Computed values

1. β-WB [Cmcm], uniaxial [001] strain of +1%, laterally clamped: DFT (PBEsol) computed energy gap 0.0 eV [expt.: unstrained WB (Cmcm): band gap = 0 eV (a metal, no gap)]
2. ordered PbS0.4Se0.6 [I4/mmm], -1.5% (001) biaxial strain: HSE06 hybrid DFT computed energy gap 0.6 eV
3. Mg3SeS2 [Cmcm]: WC computed energy gap 3.0 eV
4. N3Cl [Cmc2_1]: HISS computed energy gap 4.6 eV
5. KHgF [P4/nmm]: DFT (PBEsol) computed energy gap 1.3 eV
6. ordered SnSe0.5Te0.5 [Pmmn]: PBEsol+U+SOC computed energy gap 0.2 eV
7. SrAu5Zn [I-4m2]: HSE06 hybrid DFT computed energy gap 0.0 eV
8. Ga2SeS [P3m1], +1% uniaxial strain along [1-100]: HSE06+D3(BJ) computed energy gap 1.9 eV